Calculated properties

r²SCAN+SOC predicts that wolframite-type ScNbO4 (uniaxial ε_[001] = +2%, ε_⊥ = 0) has a calculated direct band gap of 3.901 eV. Measurements on unstrained ScNbO4 (monoclinic wolframite-type, P2/c) find a band gap of 4.8 eV (powder, UV-vis diffuse reflectance).
r²SCAN gives HfRh3B in Pm-3m a wavenumber of the lowest-lying optical phonon at the Brillouin zone centre (negative if imaginary) of 102.8 cm⁻¹.
LDA predicts that Na3 O4 P1 in I-42m has a ΔH_f of -2.41 eV atom⁻¹. Experimentally, Na3 O4 P1 (tetragonal, P-421c) has a formation enthalpy of -1917 kJ/mol (298 K).
r²SCAN gives Al6 Rh1 Ti1 in P4/mmm a ΔH_f of -0.47 eV atom⁻¹.
HISS gives K2GaH5 in P4/mmm a volume per atom of 15.3 Å³/atom.
LDA gives B2 Fe1 Mn1 in Amm2 ((001)-plane biaxial strain: +4.5%) a volume per atom of 8.2 Å³/atom.
PBEsol gives Co6 Lu3 Sc1 Ti2 in Cm a volume per atom of 14.9 Å³/atom.
HSE06 predicts that Cd2 Hg1 Mg2 Se1 Te4 in Cm ((010)-plane biaxial strain: -2%) has a length of lattice vector a of 23.20 Å, a length of lattice vector b of 4.650 Å, a lattice parameter c of 6.279 Å, a volumetric mass density of 5.414 g cm⁻³, a mean nearest-neighbour (NN) spacing of 2.711 Å and a shortest Mg nearest-neighbour distance of 2.550 Å.
HSE06+D3(BJ) gives In2Sb2S3Se3 in R3m (-2% biaxial strain in the (0001) plane) a calculated direct band gap of 1.357 eV, a strain energy of 7.451 meV/atom and a mean in-plane stress (negative in compression) of -2.579 GPa.
TPSS gives Ag1 Pt1 Ru1 Ti1 in Pmmm a volume per atom of 15.0 Å³/atom.
HSE06+BSE gives Cs1 F6 Hg1 Y1 in P312 (uniaxial strain ∥ [0001]: -1%) an electron–hole binding energy of the lowest direct excitonic state of 2.268 eV, an E_opt (first bright exciton) of 3.836 eV and a n(589 nm) with excitonic effects of 1.549.
PBEsol gives BaZrS3 in Pm-3m a volume per atom of 24.7 Å³/atom.
LDA gives C1 Ga2 Ti6 in P4/mmm (uniaxial strain ∥ [001]: +1%) a volume per atom of 14.4 Å³/atom.
PBEsol predicts that Al2 Bi3 Ga1 H3 Rb3 in R3 (uniaxial strain ∥ [1-100]: +2%) has a strain energy of 1.499 meV/atom and a uniaxial stress (tension positive) of 0.872 GPa.
PBEsol predicts that Al5 Co1 Zr1 in P4/mmm has a ΔH_f of -0.51 eV atom⁻¹.
r²SCAN predicts that CaN6 in Fddd has a volume per atom of 13.2 Å³/atom.
HSE06 predicts that As7 Ga8 Sb1 in P-4m2 has a calculated VBM–CBM gap of 1.13 eV.
revTPSS predicts that Al1 Ge1 P1 in R3m (remark: doubtful: it includes the strain energy of another functional's geometry) has a ΔH_f of -0.33 eV atom⁻¹.
HSE06 predicts that Ca2 O10 Si1 Sn1 Ti2 in C2 (+2.25% equibiaxial strain in (010), other strain components zero) has a mean nearest-neighbour (NN) spacing of 1.881 Å, a shortest Sn nearest-neighbour distance of 1.924 Å and a distance from Sn to its farthest first-shell neighbor of 1.931 Å.
HSE06 gives Al7PAs4Sb2 in R3m (on the lattice of Ga7PAs4Sb2) a calculated VBM–CBM gap of 1.16 eV.
r²SCAN predicts that Mo1 Pt1 Ru1 W1 in Ama2 has a DOS near E_F (about ±0.2 eV) of 0.631 states/eV per atom.
HSE06 gives Al1 Ge1 in Cmc2_1 a calculated VBM–CBM gap of 0.00 eV.
PBEsol+D3 predicts that As1 Ga1 has a volume per atom of 22.6 Å³/atom. In experiments on it, the volume is 22.59 Å³/atom (diffraction).
r²SCAN+SOC gives Cu1 Ir1 Sr1 Zn1 in R3m (uniaxial strain ∥ [1-100]: -1%) a volume per atom of 21.2 Å³/atom.